Simulation summary

GaS (R-3m), +2.4% strain along the [11-20] axis, no transverse cell relaxation; TASK; calculated band gap: 2.59 eV [experiment: GaS (3-layer polytype, R-3m): band gap = 2.55 eV (film, room-temperature photoluminescence)]
pyrochlore-type Zr2La2O7, +2% biaxial (001) strain at constant perpendicular cell length; DFT-HSE06; mean electron mass: 0.81 electron masses
Al6Ni5 (Immm); DFT-r2SCAN; volume: 12.5 Å³ per atom
HfBi2BaO6 (R3); MACE-MPA-0 (machine-learned potential) (remark: without LO-TO splitting); top optical phonon: 562 cm⁻¹
Si4Ge7C5 (Pm); DFT-r2SCAN; density of states within about 0.4 eV of the Fermi level: 0.198 states/eV per atom
Mg2ZnCdO4 (P-1); SevenNet-0 (machine-learned potential); volume: 10.8 Å³ per atom
beta-Cr2N (P-31m), [1-100] axis strained uniaxially by +1%; r2SCAN-L; volume: 9.6 Å³ per atom [experiment: unstrained Cr2N (P-31m): volume = 9.97 Å³/atom (diffraction)]
γ-glycine (C2H5NO2) (P31); rVV10; mean electron mass: 2.28 electron masses
CeBiTe (P4/nmm), -3% biaxial strain in the (100) plane; BEEF-vdW; net moment: 0.27 μB per atom
LiNaGeTeO6 (R3), (0001) biaxial strain, ε = +1%; DFT-PBEsol (remark: doubtful); hole mass (harmonic mean over directions): 4.526 m_e
sigma-phase AlTa2, (001) biaxial strain, ε = -1.2%; SevenNet-0 (machine-learned potential); energy relative to the unstrained cell: 3.727 meV/atom; mean in-plane stress, positive in tension: -2.945 GPa
Co3Ag3Mo2 (Amm2), [010] axis strained uniaxially by +3%; PET-OMat-S (machine-learned potential); energy relative to the unstrained cell: 4.614 meV/atom; uniaxial stress, positive in tension: 2.983 GPa
GaHgCl4 (P-1), under an applied pressure of 2 GPa; r2SCAN+D3(BJ); volume: 24.1 Å³ per atom
In2S3 (R-3c), [11-20] axis strained uniaxially by -0.5%; DFT-r2SCAN; calculated smallest direct gap: 1.228 eV [experiment: unstrained In2S3 (β, I41/amd): smallest direct gap = 2.03 eV (300 K, optical)]
W2TaS4Se2 (P3m1); HSE06+D3(BJ) (remark: doubtful: it includes the strain energy of another functional's geometry); energy of formation: -0.88 eV per atom
C12H12Br4CuN2 (P-1), at 8 GPa; rVV10; density of states within about 0.4 eV of the Fermi level: 0.075 states/eV per atom
MgCu2O3 (Pmmn), +1% uniaxial strain along [100]; PET-OMAD-S (machine-learned potential); volume: 9.9 Å³ per atom [experiment: unstrained MgCu2O3 (Pmmn): volume = 9.94 Å³/atom (diffraction)]
Zr3TiCo4Ge4 (Pm), +2.4% uniaxial strain along [100], other dimensions held; DFT (LDA); density of states within about 0.4 eV of the Fermi level: 0.745 states/eV per atom
YAlO3 (Pnma), +3% biaxial strain in the (100) plane, other dimensions held; LMBJ (remark: doubtful); hole mass (harmonic mean over directions): 1.264 m_e
Bi2O2Te (I4/mmm); DFT (LDA); density of states within about 0.2 eV of the Fermi level: 0.060 states/eV per atom
AlInB2P4 (P3m1), (0001) biaxial strain, ε = -4.5%; DFT-HSE06; density of states within about 0.2 eV of the Fermi level: 0.164 states/eV per atom
GeBiSbTe4, nanosheet; DFT-HSE06 (remark: doubtful); electron affinity: 4.80 eV
Zn4Hg4SeSTe6 (P1); optPBE-vdW (remark: doubtful: it includes the strain energy of another functional's geometry); energy of formation: -0.27 eV per atom
Sb2Te3 (R-3c); mBJ; reflectance at 589 nm: 65.97 %; refractive index at 589 nm: 4.196; extinction coefficient at 589 nm: 4.725; refractive index at 193 nm: 1.068; extinction coefficient at 193 nm: 1.499 [experiment: Sb2Te3 (trigonal, R-3m): refractive index = 9]